First-principles data

Task: estimate the TM result for CuInSO in C2/m, monoclinic (remark: doubtful).
Answer: hole mass (harmonic mean over directions) 0.971 m_e

Task: estimate the GGA-PBEsol result for ordered Sn0.5Ge0.25Si0.25 in Cm, monoclinic.
Answer: lattice constant a 5.996 Å, lattice constant b 5.503 Å, lattice constant c 5.992 Å, density 6.402 g/cm³, mean distance to the nearest neighbour 2.642 Å and β of the conventional cell 117.5 °

Task: estimate the HSE12s result for Hf6NiGa2 in P-62m, hexagonal.
Answer: calculated band gap 0.0 eV

Q: What does HSE06+D3(BJ) give for trigonal Se in P3_121, trigonal (-2% biaxial strain parallel to (10-10))?
A: The calculated smallest direct gap is 2.072 eV.
Measurements on unstrained Se (P3221) find a smallest direct gap of 1.95 eV (at an unstated temperature).

Task: estimate the r²SCAN result for ZnIn2Se4 in Fd-3m.
Answer: calculated smallest direct gap 0.864 eV
In experiments on ZnIn2Se4 (alloy, I-42m), the smallest direct gap is 1.82 eV.

Q: What does HSE06 give for NiTiAl2 in P3m1, trigonal (remark: without LO-TO splitting)?
A: The highest zone-center phonon is 322 cm⁻¹.

Q: What does HLE17 give for MgZn2P2 in P-3m1?
A: The electron effective mass is 0.24 electron masses.

Q: What does HSE06 give for In3GaN3Sb in Pm?
A: The formation energy is 0.3 eV per atom.

Task: estimate the HSE06 result for rhombohedral Ca3SiO5 in R3m (+0.5% uniaxial strain along [0001]).
Answer: calculated band gap 4.8 eV

Q: What does GGA-PBEsol give for BaSr2S3 in Immm (remark: without LO-TO splitting)?
A: The highest zone-center phonon is 298 cm⁻¹.

Task: estimate the r²SCAN result for NiAs-type AlAs (under uniaxial strain of +2% in the [0001] direction).
Answer: mean transverse strain -0.618 %

Q: What does r²SCAN give for AuCu4Ag in F-43m, cubic (lattice fixed to that of AuCu4In) (remark: without LO-TO splitting)?
A: The highest zone-center phonon is 304 cm⁻¹.